DFT results

Formula  Space group  System  Method  Remark  Result  experimental value
Mg3TeSe2  Immm  -2% equibiaxial strain in (010)  OFR2  -  cell volume per atom 21.2 Å3/atom  -
Nb2ReS4Se2  P3m1  -  v2-sregTM  -  density of states within about 0.2 eV of the Fermi energy 0.777 states/eV per atom; highest spin magnetic moment among all atomic sites 0.490 Bohr magnetons  -
Cu2B2S3Se  Pc  +1.5% uniaxial strain along [100]  DFT (PBEsol)  -  cell volume per atom 14.6 Å3/atom  -
Nb3Mo2Cu  P4/mmm  -  DFT (PBEsol)  -  density of states within about 0.2 eV of the Fermi energy 0.836 states/eV per atom; Hill shear modulus 67.02 GPa; isotropic Young's modulus in the Voigt–Reuss–Hill (VRH) scheme 181.7 GPa; C11 340.6 GPa; C12 165.6 GPa; C13 142.2 GPa  -
Ti3Rh2Cu2Al  Pmm2  -  PET-OMat-S (machine-learned potential)  -  B0 136 GPa  -
NiAs-type ScTe  -  -1.5% equibiaxial strain in (10-10)  r2SCAN meta-GGA  -  reflectivity at 589 nm 21.30 %; RI at 589 nm 1.747; k at 589 nm 1.155; RI at 193 nm 2.034; k at 193 nm 2.329  -
TaWTi2C4  C2/m  -  HSE06 hybrid DFT  -  density of states within about 0.2 eV of the Fermi energy 0.286 states/eV per atom  -
AuPS2  Pm  -  r²SCAN+D3(BJ)  -  unit cell dimension a 5.297 Å; lattice constant b 3.216 Å; c-axis length 5.521 Å; crystal density 5.565 g/cm³; ⟨dNN⟩ 2.103 Å; β (conventional cell) 112.1 degrees  -
W  Pm-3n  -  r2SCAN meta-GGA  -  unit cell dimension a 5.060 Å; crystal density 18.85 g/cm³; ⟨dNN⟩ 2.605 Å; d_min(W–first shell) 2.530 Å; maximum first-shell W–neighbour separation r_max 3.099 Å  a = 5.049 Å (β, A15, 293 K), density 19 g/cm³ (β-W (A15), X-ray density from lattice constant)
scheelite-type BaWO4  I41/a  starting from the C2/c structure  r²SCAN50  doubtful: it includes the strain energy of another functional's geometry  energy difference ΔE with respect to the I41/a phase -0.010 meV per atom  -
CeRu2CP  Cmcm  +2.25% equibiaxial strain in (001), other strain components zero  PET-OMat-S (machine-learned potential)  -  strain energy Es 19.26 meV per atom; average in-plane stress (σxx + σyy)/2 (tensile > 0) 8.621 GPa  -
MgZrO3  Amm2  -  SevenNet-l3i5 (machine-learned potential)  -  E_f -2.70 eV per atom  -
ordered AlP0.5Sb0.5  I-42d  uniaxial strain ∥ [100]: -1.6%  HSE06 hybrid DFT  -  c-axis length 11.61 Å; crystal density 3.529 g/cm³; ⟨dNN⟩ 2.451 Å; d_min(P–first shell) 2.387 Å; maximum first-shell P–neighbour separation r_max 2.390 Å; mean transverse normal strain 0.530 %  -
TaNbReS6  Cm  -  r²SCAN+D3(BJ)  -  E_f -1.04 eV per atom  -
Rh3ReAs4  Pm  -2% equibiaxial strain in (001)  HSE06 hybrid DFT  -  density of states within about 0.2 eV of the Fermi energy 0.396 states/eV per atom; strain energy Es 11.40 meV per atom; average in-plane stress (σxx + σyy)/2 (tensile > 0) -6.097 GPa  -
SnSe  R-3m  -  HISS  -  calculated smallest direct gap 0.334 eV  SnSe (orthorhombic (GeS-type, Pnma)): smallest direct gap 1.07 eV (single crystal, 20 K, photoreflectance)
LiSnNO  Pmmn  -  DFT (PBEsol)  -  cell volume per atom 10.7 Å3/atom  -
hexagonal CsNiF3  -  FM  SCAN0  -  highest spin magnetic moment among all atomic sites 1.801 Bohr magnetons  CsNiF3 (P63/mmc): ordered moment 2.26 μB (for Ni, neutron diffraction)
Sc3ZnN  Cmcm  -  r2SCAN meta-GGA  -  crystal density 4.184 g/cm³; ⟨dNN⟩ 2.366 Å; unit cell dimension a 3.295 Å; lattice constant b 11.80 Å; c-axis length 8.746 Å; mean distance between the nitrogen site and the 6 closest atoms 2.240 Å  -
Sr2SnH8  C2/m  -  r2SCAN meta-GGA  -  mean first-shell distance ⟨R⟩ for the H site 2.142 Å  -
Y2CuO4  I4/mmm  -  MACE-MPA-0 (machine-learned potential)  -  cell volume per atom 12.7 Å3/atom  -
Sb2Ga2SSe5  P-3m1  -  r²SCAN+D3(BJ)  -  E_f -0.40 eV per atom  -
SnAl2GeP4  Amm2  Amm2 ordering, 100% unlike pairs  OFR2  -  density of states within about 0.4 eV of the Fermi energy 0.238 states/eV per atom  -
BaSrTiRuO6  F-43m  -  HSE06 hybrid DFT  -  net spin moment 0.20 Bohr magnetons per atom  -
LuLiSn2  P4/nmm  cell parameters taken from LuZnSn2  PET-OMAD-S (machine-learned potential)  -  C44 33.69 GPa; Poisson's ratio from the Hill-averaged bulk and shear moduli 0.289; polycrystalline longitudinal sound velocity 3.444 km/s; speed of sound (shear waves, polycrystal) 1.875 km/s; Debye temperature from elastic constants 223.1 K  -
SnS  Pm-3m  -  MS2  -  cell volume per atom 21.3 Å3/atom  SnS (Pnma): volume 24.54 Å³/atom (diffraction)
Zn2In2S5  R3m  -  HSE06+D3  -  unit cell dimension a 3.873 Å; c-axis length 45.38 Å; crystal density 4.400 g/cm³; ⟨dNN⟩ 2.384 Å; d_min(S–first shell) 2.233 Å; maximum first-shell S–neighbour separation r_max 2.570 Å  a = 3.85, c = 46.27 Å (IIIa, 300 K)
1T-VSe2  -  external pressure of 1 GPa  DFT (PBEsol)  -  density of states within about 0.2 eV of the Fermi energy 0.578 states/eV per atom; mean Fermi speed 3.023 10⁵ m/s; degree of spin polarisation around EF -0.98 %; highest spin magnetic moment among all atomic sites 0.678 Bohr magnetons  -
ordered Au2Al0.5Ga0.5  Pmc21  -  HSEsol  -  density of states within about 0.4 eV of the Fermi energy 0.190 states/eV per atom  -
C3H12GaN  R3m  at 6 GPa  r²SCAN+D3(BJ)  -  cell volume per atom 7.1 Å3/atom  C3H12GaN (R3m) at ambient pressure: volume 9.78 Å³/atom (150 K, diffraction)
Ag2CdZn3Ga2S8  P1  -  r2SCAN meta-GGA  -  electron effective mass 0.18 mₑ  -
Ti  P6/mmm  uniaxial strain ∥ [0001]: -0.5%  PBEsol+DMFT  -  maximum long-time d-shell magnetic moment in the paramagnetic phase 0.160 Bohr magnetons; largest instantaneous d-electron local moment 1.695 Bohr magnetons; quasiparticle mass enhancement 1.214  -